First-principles data

We ran r2SCAN on tetragonal Fe$_{2}$YGeSi in I4mm (remark: doubtful: it relaxed to a cell whose proportions differ from the given one's by over 8%; without LO-TO splitting) and found that its highest-frequency Γ mode without LO–TO splitting is 375 1/cm. When rhombohedral Zn$_{2}$NH in R$\bar{3}$m is calculated with LDA (remark: without LO-TO splitting), the highest-frequency Γ mode without LO–TO splitting is 731 1/cm. We ran PBEsol on PdSe2F in C2221 (remark: without LO-TO splitting) and found that its highest-frequency Γ mode without LO–TO splitting is 311 1/cm. When MoIrGeSi in P4mm is calculated with PET-OMat-S (machine-learned potential) (remark: without LO-TO splitting), the highest-frequency Γ mode without LO–TO splitting is 305 1/cm. When rock salt indium(III) nitride (+6.75% shear strain between [110] and [001]) is calculated with MACE-MPA-0 (machine-learned potential) (remark: without LO-TO splitting), the highest-frequency Γ mode without LO–TO splitting is 213 1/cm. Measurements on InN (F-43m) find a highest zone-centre phonon of 457 cm⁻¹ (film, Raman scattering). When monoclinic GaSeCl in P2$_{1}$/m is calculated with PBEsol+D3(BJ) (remark: without LO-TO splitting), the highest-frequency Γ mode without LO–TO splitting is 430 1/cm. We ran SG4 on tetragonal SnScMg$_{2}$ in P4/mmm (-1.2% biaxial strain in the (001) plane) (remark: without LO-TO splitting) and found that its highest-frequency Γ mode without LO–TO splitting is 281 1/cm. We ran SevenNet-l3i5 (machine-learned potential) on tetragonal AlAg$_{8}$ in I4/mmm (-3% biaxial strain in the (110) plane) (remark: without LO-TO splitting) and found that its highest-frequency Γ mode without LO–TO splitting is 188 1/cm. When tetragonal ZnCuHf$_{4}$ in P4/mmm is calculated with HSE06 (remark: without LO-TO splitting), the highest-frequency Γ mode without LO–TO splitting is 173 1/cm. When rhombohedral Cd$_{5}$PbTe$_{6}$ in R3 is calculated with SevenNet-0 (machine-learned potential) (remark: without LO-TO splitting), the highest-frequency Γ mode without LO–TO splitting is 136 1/cm. When rhombohedral CuSr$_{2}$O$_{2}$Cl in R$\bar{3}$m is calculated with r2SCAN (remark: without LO-TO splitting), the highest-frequency Γ mode without LO–TO splitting is 655 1/cm. When hexagonal Al$_{2}$Ni$_{3}$Ca in P6/mmm (at 4 GPa) is calculated with r2SCAN (remark: without LO-TO splitting), the highest-frequency Γ mode without LO–TO splitting is 412 1/cm. We ran r2SCAN on tetragonal ZrRb$_{2}$Cl$_{4}$Br$_{2}$ in I4/m (remark: without LO-TO splitting) and found that its highest-frequency Γ mode without LO–TO splitting is 306 1/cm. We ran PET-OMat-S (machine-learned potential) on tetragonal Al$_{2}$ScInSb$_{4}$ in I$\bar{4}$ (on the lattice of InGaAl2Sb4) (remark: without LO-TO splitting) and found that its highest-frequency Γ mode without LO–TO splitting is 311 1/cm. We ran r2SCAN on Ba2CuO2F in R-3m (-1% biaxial strain in the (0001) plane) (remark: without LO-TO splitting) and found that its highest-frequency Γ mode without LO–TO splitting is 643 1/cm. We ran PBEsol on FeRhNi in I4mm (remark: without LO-TO splitting) and found that its highest-frequency Γ mode without LO–TO splitting is 282 1/cm. We ran r2SCAN on trigonal Ca$_{2}$GeSe$_{3}$ in P$\bar{3}$m1 (remark: without LO-TO splitting) and found that its highest-frequency Γ mode without LO–TO splitting is 258 1/cm. When CdO in Fm-3m (-2.4% uniaxial strain along [001]) is calculated with PBEsol (remark: without LO-TO splitting), the highest-frequency Γ mode without LO–TO splitting is 321 1/cm. When unstrained CdO (rocksalt, Fm-3m) is measured, the highest zone-centre phonon is 262 cm⁻¹ (infrared measurements). We ran PBEsol on tetragonal BiY$_{2}$O$_{2}$ in I4/mmm (remark: without LO-TO splitting) and found that its highest-frequency Γ mode without LO–TO splitting is 535 1/cm. We ran PET-OMat-S (machine-learned potential) on rhombohedral NiRhSi$_{4}$ in R$\bar{3}$m (remark: without LO-TO splitting) and found that its highest-frequency Γ mode without LO–TO splitting is 372 1/cm. When trigonal TiHf$_{2}$Se$_{3}$Te$_{3}$ in P3m1 is calculated with HSE06+D3(BJ) (remark: without LO-TO splitting), the highest-frequency Γ mode without LO–TO splitting is 299 1/cm. When cubic PbAgCs$_{2}$F$_{6}$ in Fm$\bar{3}$m is calculated with r2SCAN (remark: without LO-TO splitting), the highest-frequency Γ mode without LO–TO splitting is 314 1/cm. When orthorhombic CuLi$_{4}$NBrCl in Imm2 (-1% biaxial strain in the (010) plane) is calculated with PBEsol (remark: without LO-TO splitting), the highest-frequency Γ mode without LO–TO splitting is 829 1/cm. When orthorhombic AgSbSe in Pnma is calculated with PET-MAD-S 1.6 (machine-learned potential) (remark: without LO-TO splitting), the highest-frequency Γ mode without LO–TO splitting is 223 1/cm. We ran rVV10 on trigonal ReWS$_{3}$Te in P3m1 (+1.12% shear strain between [0001] and [1-100]) (remark: without LO-TO splitting) and found that its highest-frequency Γ mode without LO–TO splitting is 405 1/cm. When Y3In3ZrTe8 in R-3m is calculated with PBEsol (remark: without LO-TO splitting), the highest-frequency Γ mode without LO–TO splitting is 193 1/cm. We ran MACE-MPA-0+D3(BJ) (machine-learned potential) on 2H-WS2 in P63/mmc (+1.12% shear strain between [11-20] and [0001]) (remark: without LO-TO splitting) and found that its highest-frequency Γ mode without LO–TO splitting is 440 1/cm. Measurements on WS2 (P63/mmc) find a highest zone-centre phonon of 438 cm⁻¹ (at 300 K, by infrared reflectance, on a pressed pellet). We ran PBEsol on rhombohedral LaSrPSe in R3m (remark: without LO-TO splitting) and found that its highest-frequency Γ mode without LO–TO splitting is 241 1/cm. When trigonal Mo$_{2}$Sn$_{2}$SSe$_{7}$ in P3m1 (on the lattice of Ti2Mo2SSe7) is calculated with r²SCAN+rVV10 (remark: without LO-TO splitting), the highest-frequency Γ mode without LO–TO splitting is 422 1/cm. When PdSn2 in Pnnm is calculated with r2SCAN (remark: without LO-TO splitting), the highest-frequency Γ mode without LO–TO splitting is 184 1/cm. We ran optB88-vdW on tetragonal PbZnCu$_{2}$S$_{4}$ in I$\bar{4}$2m (remark: without LO-TO splitting) and found that its highest-frequency Γ mode without LO–TO splitting is 303 1/cm. We ran PBEsol on tetragonal Bi$_{2}$O$_{2}$ClI in P4mm (remark: without LO-TO splitting) and found that its highest-frequency Γ mode without LO–TO splitting is 456 1/cm.